Calculated properties

| Formula | Symmetry | System | Method | Remark | E_f [eV per atom] | measured |
|---|---|---|---|---|---|---|
| cubic perovskite CaSnO3 | Pm-3m | - | DFT-LDA | - | -2.40 | - |
| monoclinic Hf5ZrN6 | C2/m, No. 12 | - | r²SCAN | - | -1.99 | - |
| hexagonal TaNbS2Te2 | P-6m2, No. 187 | - | revTPSS | doubtful: it includes the strain energy of another functional's geometry | -0.73 | - |
| TlGaSeTe | Fmmm | - | MACE-MPA-0 (machine-learned potential) | - | -0.48 | - |
| rhombohedral CdGeN2 | R3m, No. 160 | - | PET-MAD-S 1.6 (machine-learned potential) | - | 0.20 | - |
| tetragonal EuPdRhGe2 | P4/nmm, No. 129 | - | PBE+U | - | -0.73 | - |
| LaYTi2Se6 | Fm-3m | - | GGA-PBEsol | - | -1.18 | - |
| CdZn11 | Pmm2 | - | SevenNet-0 (machine-learned potential) | - | 0.02 | - |
| cubic Ir3CdN | Pm-3m, No. 221 | - | GGA-PBE | - | 0.55 | - |
| rhombohedral Mg2SnHfO6 | R3, No. 146 | - | LAK | doubtful: it includes the strain energy of another functional's geometry | -2.95 | - |
| tetragonal Cd4HgTe5 | I-4, No. 82 | - | MACE-MPA-0 (machine-learned potential) | - | -0.43 | - |
| orthorhombic Hf3TiO8 | Pmm2, No. 25 | - | r2SCAN+D3(BJ) | - | -3.63 | - |
| tetragonal NdRh2As2 | P4/nmm, No. 129 | - | SCAN | doubtful: it includes the strain energy of another functional's geometry | -1.07 | - |
| HfTiN2 | P4/mmm | - | GGA-PBEsol | doubtful: it includes the strain energy of another functional's geometry | -2.02 | - |
| NaCl | - | - | PET-MAD-S 1.6 (machine-learned potential) | - | -2.11 | formation enthalpy = -411 kJ/mol, or -2.13 eV/atom (298 K, thermochemical table) |
| monoclinic ZnSn2GeO4 | Cm, No. 8 | - | r2SCAN+rVV10 | doubtful: it includes the strain energy of another functional's geometry | -1.24 | - |
| Cd2SnGeO6 | R3 | - | WC | doubtful: it includes the strain energy of another functional's geometry | -1.48 | - |
| monoclinic Li5TaO5 | C2/m, No. 12 | - | SevenNet-0 (machine-learned potential) | - | -2.37 | - |
| tetragonal SrZrO3 | P4mm, No. 99 | - | LAK | - | -3.62 | SrZrO3 (Pnma): formation enthalpy = -1767.3 kJ/mol (298 K) |
| cubic Sr2HfPbO6 | Fm-3m, No. 225 | - | DFT-LDA | - | -2.84 | - |
| orthorhombic GeS | Cmcm, No. 63 | - | GGA-PBE | doubtful: it includes the strain energy of another functional's geometry | -0.23 | GeS (orthorhombic, Pnma): formation enthalpy = -69 kJ/mol |
| ScGaZnO4 | R3m | - | SevenNet-0 (machine-learned potential) | - | -2.37 | - |
| eta-MgZn2 | - | - | optB86b-vdW | - | -0.13 | formation enthalpy = -32.7 kJ/mol (MgZn2 type (C14), 298 K) |
| cubic Cu2AgSn | Fm-3m, No. 225 | - | SevenNet-l3i5 (machine-learned potential) | - | 0.05 | - |
| GaAlO3 | R32 | R32 order with 12% unlike pairs | r²SCAN | doubtful: it includes the strain energy of another functional's geometry | -2.72 | - |
| rhombohedral Pb2SSe | R-3m, No. 166 | - | GGA-PBE | - | -0.55 | - |
| tetragonal Pb2FeBiO6 | P4/mmm, No. 123 | - | GGA-PBEsol | - | -1.03 | - |
| trigonal SrCeO3 | P3m1, No. 156 | - | SCAN | doubtful: it includes the strain energy of another functional's geometry | -3.45 | SrCeO3 (Pnma): formation enthalpy = -1687 kJ/mol, or -3.497 eV/atom (298.15 K, solution calorimetry in HCl + KI) |
| MnFe2Pt2Ni7 | Pmmm | - | PET-OMat-S (machine-learned potential) | - | -0.16 | - |
| tetragonal NbRhCo2 | P4/mmm, No. 123 | - | PET-OMat-S (machine-learned potential) | - | -0.26 | - |
| monoclinic LiAgTaNbO6 | C2, No. 5 | - | optB88-vdW | - | -2.54 | - |
| ScLuTa2O8 | P2 | - | GGA-PBE | - | -3.25 | - |